Calculated properties

r²SCAN run on monoclinic CuNiF₄ in #14 finished: net magnetization = 0.17 μ_B/atom
r²SCAN run on rhombohedral MgCdPt₂O₆ in #146 finished: D_calc = 8.97 g/cm3, energy relative to competing phases = 57 meV per atom, atomisation energy per atom = 4.34 eV/atom
r²SCAN run on cubic KLuSe₂ in #227 finished: formation enthalpy = -1.94 eV/atom
r2SCAN+U+rVV10 run on orthorhombic CoMnO₂ in #33 finished: net magnetization = 0.50 μ_B/atom
r²SCAN run on tetragonal W₄NiSi₃ in #140 finished: atomic volume = 13.6 Å3/atom
HSE06 run on monoclinic CsLaTiO₄ in #4 finished: formation enthalpy = -3.03 eV/atom
DD-r2SCANH with spin-orbit coupling run on cubic Rb₂LiIrF₆ in #225 finished: offset of the lowest direct gap above the band gap computed with DD-r²SCANH = 0.00 eV
r²SCAN run on NaOsO3 in Pm-3m finished: largest local moment = 0.98 Bohr magnetons, saturation magnetization = 0.00 T, energy gain of the FM state over the most stable alternative spin configuration = -172 meV per magnetic atom; vs experiment: NaOsO3 (perovskite, Pnma): ordered moment 1 μB (for Os)
PBE run on tetragonal ThCr₂Si₂ in #139 finished: largest local moment = 2.29 Bohr magnetons, saturation magnetization = 0.00 T, absolute spin polarisation at the Fermi level = 0.0 %, energy gain of the FM state over the most stable alternative spin configuration = -158 meV per magnetic atom; vs experiment: ordered moment 1.2 μB (for Cr, give or take 0.15, at 1.5 K, by neutron diffraction, on a powder)
r2SCAN+rVV10 run on CsK4Br5 in Immm finished: formation enthalpy = -1.97 eV/atom
r2SCAN+rVV10 run on triclinic NaBaN in #2 finished: D_calc = 2.91 g/cm3, energy relative to competing phases = 36 meV per atom, atomisation energy per atom = 3.14 eV/atom, DOS at EF = 0.49 per eV per atom
r²SCAN run on hexagonal Al₂O(CN₂)₂ in #194 finished: atomic volume = 10.1 Å3/atom
r2SCAN+rVV10 run on Cs3Ru4P5 in C2/m finished: D_calc = 5.50 g/cm3, energy relative to competing phases = 33 meV per atom, atomisation energy per atom = 4.57 eV/atom, DOS at EF = 0.28 per eV per atom
r2SCAN+U run on Tl2CrBr4 in Cmce finished: atomic volume = 32.9 Å3/atom
the RPA on formation and cohesion (on PBEsol's orbitals) run on orthorhombic La₃In in #59 (remark: from fcc In) finished: ΔEf^RPA = -0.29 eV/atom
r2SCAN+U run on KCrF2 in I4/mcm finished: largest local moment = 3.29 Bohr magnetons, saturation magnetization = 0.00 T, energy gain of the FM state over the most stable alternative spin configuration = -146 meV per magnetic atom